Calculated properties

NaVSi2O6 [C2/c]; revPBE+D3; mean atomic volume 11 Å³/atom [observed: volume 10.70 Å³/atom (diffraction)]
chalcopyrite ZnSnP2 [I-42d]; OFR2; mean atomic volume 22 Å³/atom
C14 HfAl₂ [P6₃/mmc]; RPBE; mean atomic volume 18 Å³/atom
full-Heusler LiPd₂Ge; RPBE; mean atomic volume 14 Å³/atom